Computed values

According to DFT-r2SCAN, CaMg2Al2N4 (Cm) has a unit-cell parameter a of 11.29 Å, a b-axis length of 3.264 Å, a lattice constant c of 8.027 Å and a ∠(a, c) of the conventional cell of 133.3 °.
According to DFT-r2SCAN, the Sc-Rh-Pd-Zn compound Sc4Rh2PdZn (R-3m) has a unit-cell parameter a of 4.603 Å and a lattice constant c of 22.66 Å.
According to DFT-r2SCAN, SrLaZn2Si2 (strontium lanthanum zinc silicide) (P-3m1) has a unit-cell parameter a of 4.235 Å, a lattice constant c of 8.954 Å, a mass per unit volume of 4.936 g/cc, a mean nearest-neighbour (NN) spacing of 2.731 Å and a shortest nearest-neighbor distance of 2.445 Å.
According to DFT-r2SCAN, the point defect As_Al in chalcopyrite AlCuS2 (1/8 substitution) has a unit-cell parameter a of 5.318 Å, a lattice constant c of 10.57 Å, a mean distance between the dopant and its 4 nearest neighbours of 2.470 Å and a ΔV/V (per-atom volumes) of 1.795 %.
At the r2SCAN+rVV10 level, the point defect Bi_Sn in SnTe2 (tin telluride) (I4/mmm) (1/10 substitution) shows a unit-cell parameter a of 4.385 Å, a lattice constant c of 19.85 Å, a mean distance between the dopant and its 5 nearest neighbours of 3.094 Å and a ΔV/V (per-atom volumes) of 0.414 %.
According to DFT-r2SCAN, the point defect Ge_Si (next to 1 Mo, 5 Si and 4 W) in ordered W0.75Mo0.25Si2 (Cmmm) (12.5% Ge substitution) has a unit-cell parameter a of 6.457 Å, a b-axis length of 15.70 Å, a lattice constant c of 3.225 Å, a mean distance between the dopant and its 10 nearest neighbours of 2.655 Å and a ΔV/V (per-atom volumes) of 1.512 %.
According to DFT-r2SCAN, the point defect Sb_Au in A15 AuTa3 (1/16 substitution) has a unit-cell parameter a of 5.214 Å, a mean distance between the dopant and its 12 nearest neighbours of 2.889 Å and a ΔV/V (per-atom volumes) of 0.263 %.
According to DFT-r2SCAN, CaMgPO4F (C2/c) has a unit-cell parameter a of 6.516 Å, a b-axis length of 8.733 Å and a lattice constant c of 6.917 Å.
At the DFT-r2SCAN level, HfPtAl (P-62c) shows a unit-cell parameter a of 7.112 Å and a lattice constant c of 7.134 Å. When HfPtAl (P-62c) is measured, a = 7.092, c = 7.115 Å (polycrystal, X-ray powder diffraction).
According to DFT-r2SCAN, Cs substituting for Ba (8-fold site) in Ba3SiO5 (I4/mcm) (1 in 12) has a unit-cell parameter a of 7.302 Å, a lattice constant c of 11.39 Å, a mean distance between the dopant and its 8 nearest neighbours of 2.963 Å and a ΔV/V (per-atom volumes) of 1.063 %.
According to DFT-r2SCAN, BaHfP2 (C2/m) has a unit-cell parameter a of 6.866 Å, a b-axis length of 3.965 Å, a lattice constant c of 7.575 Å, a mass per unit volume of 6.383 g/cc, a mean nearest-neighbour (NN) spacing of 2.809 Å and a mean interatomic distance between phosphorus and its 3 nearest neighbouring atoms of 2.686 Å.
At the DFT-HSE06 level, Ba3Zr2PbO9 (barium zirconium lead oxide) (P-3m1) shows a unit-cell parameter a of 5.960 Å, a lattice constant c of 7.302 Å, a mass per unit volume of 6.990 g/cc, a mean nearest-neighbour (NN) spacing of 2.267 Å and a mean interatomic distance between barium and its 12 nearest neighbouring atoms of 2.981 Å.
At the HSE06+D3 level, H4Mg3O9Si2 (P31m) shows a unit-cell parameter a of 5.294 Å, a lattice constant c of 7.234 Å, a mass per unit volume of 2.621 g/cc, a mean nearest-neighbour (NN) spacing of 1.389 Å and an average spacing between adjacent layers of 7.234 Å. When it is measured, a = 5.335 Å (lizardite, natural serpentinite sample, powder XRD) and the density is 2.57 g/cm³ (lizardite, average specific gravity of natural mineral).
At the DFT-HSE06 level, Cd4OS3 (Pmn21) shows a unit-cell parameter a of 8.061 Å, a b-axis length of 6.983 Å, a lattice constant c of 6.527 Å, a mass per unit volume of 5.079 g/cc, a mean nearest-neighbour (NN) spacing of 2.340 Å and a mean interatomic distance between sulfur and its 4 nearest neighbouring atoms of 2.550 Å.
According to DFT-r2SCAN, the Co-Ni compound CoNi3 (R-3m) has a unit-cell parameter a of 4.933 Å, a lattice constant c of 6.039 Å, a mass per unit volume of 9.197 g/cc, a mean nearest-neighbour (NN) spacing of 2.466 Å and a mean interatomic distance between cobalt and its 12 nearest neighbouring atoms of 2.466 Å.
According to DFT-HSE06, F2HNa3 (P-3m1) has a unit-cell parameter a of 3.312 Å, a lattice constant c of 8.121 Å, a mass per unit volume of 2.324 g/cc, a mean nearest-neighbour (NN) spacing of 2.336 Å and a mean interatomic distance between fluorine and its 6 nearest neighbouring atoms of 2.331 Å.
According to DFT-r2SCAN, the Co-Ni-Al compound CoNi3Al4 (Pmmm) has a unit-cell parameter a of 2.821 Å, a b-axis length of 4.056 Å and a lattice constant c of 8.128 Å.
At the DFT-r2SCAN level, P substituting for O in delafossite CuInO2 (R-3m) (1 in 14) shows a unit-cell parameter a of 3.349 Å, a lattice constant c of 17.67 Å, a ⟨d_NN⟩ at the dopant site of 2.024 Å and a ΔV/V (per-atom volumes) of 4.623 %.
At the DFT-r2SCAN level, Ti3Pt2NiSi3 (titanium platinum nickel silicide) (Imm2) shows a unit-cell parameter a of 4.070 Å, a b-axis length of 12.21 Å, a lattice constant c of 5.789 Å, a mass per unit volume of 7.814 g/cc, a mean nearest-neighbour (NN) spacing of 2.448 Å and a shortest nearest-neighbor distance of 2.407 Å.
At the DFT-r2SCAN level, La5Sn3O (Fmmm) shows a unit-cell parameter a of 12.35 Å, a b-axis length of 12.35 Å and a lattice constant c of 14.55 Å.
According to DFT-r2SCAN, the point defect Al_Ta in rock salt CTa (3.7% Al substitution) has a unit-cell parameter a of 4.455 Å, a mean distance between the dopant and its 6 nearest neighbours of 2.179 Å and a ΔV/V (per-atom volumes) of -0.456 %.
According to DFT-r2SCAN, ordered Hf1.5Zr0.5N (P-3m1) has a unit-cell parameter a of 6.477 Å and a lattice constant c of 5.192 Å.
At the DFT-r2SCAN level, the point defect Ga_Si in CeMnSi (cerium manganese silicide) (P4/nmm) (1/8 substitution) shows a unit-cell parameter a of 4.175 Å, a lattice constant c of 6.406 Å, a mean distance between the dopant and its 4 nearest neighbours of 2.469 Å and a ΔV/V (per-atom volumes) of 0.731 %.
According to DFT-r2SCAN, the point defect Hg_Au (4-fold site) in Ba-Pd-Au-Zn compound Ba2PdAu3Zn4 (P-4m2) (1/12 substitution) has a unit-cell parameter a of 4.662 Å, a lattice constant c of 10.28 Å, a mean distance between the dopant and its 4 nearest neighbours of 2.673 Å and a ΔV/V (per-atom volumes) of 0.570 %.